Simulation summary

[SCC-DFTB+LJ (tight binding)] rhombohedral graphite (C), neutral Vac_C defect, 32-atom cell, from the pure elements (remark: doubtful: it includes the strain energy of another functional's geometry): defect formation energy = 8.30 eV [observed: C (graphite, P63/mmc): vacancy formation energy = 7 eV (for C)]
[r2SCAN meta-GGA] Fe2Si (space group I4/mmm), (001) surface, 13.2 Å film (remark: doubtful): work function = 4.53 eV
[PBE0] K2Hg2BiSb (space group P-6m2), In_Hg defect (next to 3 Sb), 1 in 8 (remark: doubtful): net spin moment of the cell = 0.000 μB, largest spin moment on one atom = 0.000 μB
[SevenNet-l3i5 (machine-learned potential)] In2PAs (space group R3m), neutral Vac_P defect, under +3% of biaxial strain in the (0001) plane ({111} on the underlying cubic axes), 28-atom cell, from the pure elements: defect formation energy = 1.99 eV
[PBEsol+D3] LiNbO3-type ZnGeO3 (11-20) surface (space group R3c), 10.1 Å film (remark: doubtful: it includes the strain energy of another functional's geometry): surface energy = 1.75 J/m²
[DFT (PBE)] TaNb2CN2 (space group P3m1), Bi_Nb defect (next to 6 N), 25% Bi: lattice constant a = 3.055 Å, lattice constant c = 9.125 Å, mean distance from the doped site to its 6 nearest neighbours = 2.837 Å, change in volume per atom = 10.46 %
[DFT (PBEsol)] InGa3Al4 (space group Pm) (remark: doubtful: the cell and its end members may not have kept one structure): energy of mixing from GaAl and InAl in the Pm structure = 23.32 meV/atom
[DFT (PBEsol)] Lu2CoGa8 (space group P4/mmm), Al_Ga defect (site 1 of 3), 12.5% Al: density of states within about 0.4 eV of the Fermi level = 0.347 states/eV per atom
[DFT-LDA] HfS2, neutral S vacancy in a sheet, 36-atom cell: work function = 5.16 eV
[r2SCAN meta-GGA] Sn2ZnO3 (100) surface (space group C2/m), 4.4 Å film: electron affinity = 3.80 eV
[HSE06 hybrid DFT] Al2PAs (space group P3m1), neutral As-on-P antisite, under +1.2% of biaxial strain in the (0001) plane, 36-atom cell (remark: doubtful): calculated widest gap near the Fermi level = 2.520 eV
[PET-OMat-S+D3(BJ) (machine-learned potential)] Zr2N2ClBr (space group R3m): shear modulus (Hill average) = 22.46 GPa, Young's modulus (Hill average) = 58.72 GPa, elastic constant C11 = 170.9 GPa, elastic constant C12 = 74.62 GPa, elastic constant C13 = 14.94 GPa, elastic constant C33 = 40.82 GPa
[DFT (PBE)] Cu (110) surface, 6.3 Å film: work function = 4.35 eV [observed: work function = 4.7 eV (fcc, (110) face)]
[MACE-MPA-0 (machine-learned potential)] Hf7TiC4N4 (space group Pmm2), neutral Vac_C defect (next to 4 Hf and 2 Ti), 32-atom cell, from the pure elements: defect formation energy = 1.96 eV
[DFT (PBEsol)] AuMg, (110) film, about 9 Å thick, with Ag for the outermost Au: mean distance to the nearest neighbour = 2.807 Å, height between the outermost atoms = 7.100 Å, distance from a replaced site to the nearest atom of the rest of the film = 2.812 Å
[DFT (PBE)] rutile GeO2 (space group P42/mnm), (001) surface, 4.4 Å film: surface energy = 2.07 J/m²
[DFT-LDA] BN (space group P-6m2), sheet, 4 layers (remark: doubtful): electron affinity = 1.99 eV [observed: BN (cubic, F-43m): electron affinity = -0.3 eV]
[DFT (PBEsol)] BiSbSeS2, atomically thin sheet: calculated band gap = 0.76 eV
[DFT (PBEsol)] Sc3NTe3 (space group P-62m), C_N defect, 1 in 4: substitution energy = 3.68 eV
[PET-OMat-S (machine-learned potential)] Ta2VB6 (space group R-3m), Fe substituting for V, 1 in 4: substitution energy = 2.02 eV
[DFT-LDA] Ge4SSe3 (space group Pm), Al_Ge defect (site 1 of 4), 6.25% Al: calculated widest gap near the Fermi level = 0.339 eV, calculated gap between filled and empty levels = 0.000 eV [observed: GeS0.25Se0.75 (alloy, Pnma): band gap = 1.27 eV (nanostructure, diffuse reflectance)]
[DFT (PBE)] CuPt-ordered InGaAs2: energy of formation = -0.27 eV per atom
[DFT (PBEsol)] Ga2AlN3 (space group P3m1), neutral N vacancy (site 2 of 6), 48-atom cell (remark: doubtful): net spin moment of the cell = 0.250 μB, largest spin moment on one atom = 0.015 μB
[PBE+D3(BJ)] CuGaBr4 (space group P2/m), atomically thin sheet, 2 layers: electron affinity = 4.82 eV
[r2SCAN meta-GGA] Hf3W3C2N4 (space group P321): volume = 11.1 Å³ per atom
[DFT (PBEsol)] Li2AgSn (110) surface (space group Fm-3m), 8.9 Å film (remark: doubtful: it includes the strain energy of another functional's geometry): surface energy = 0.59 J/m²
[PBE+D3(BJ)] InGaPSb (11-20) surface (space group R3m), 6.3 Å film: ionization potential = 4.85 eV
[DFT (PBEsol)] CoNiTi2O6 (space group R3), neutral Ti vacancy (site 2 of 2), 40-atom cell (remark: not the ground state): net spin moment of the cell = 20 μB, largest spin moment on one atom = 2.560 μB
[DFT (PBEsol)] PtNiGeSi (space group P21/m), (010) surface, 5.3 Å film: work function = 4.79 eV
[r²SCANh] TiSi4C5 (space group R3m): calculated widest gap near the Fermi level = 1.799 eV, calculated gap between filled and empty levels = 1.799 eV
[DFT (PBE)] SrMgSnZrO6 (space group I-4): hole mass (harmonic mean over directions) = 1.379 m_e
[vdW-DF-cx] RuNiAl2 (110) surface (space group P4/mmm), 4.2 Å film (remark: doubtful: it includes the strain energy of another functional's geometry): surface energy = 2.58 J/m²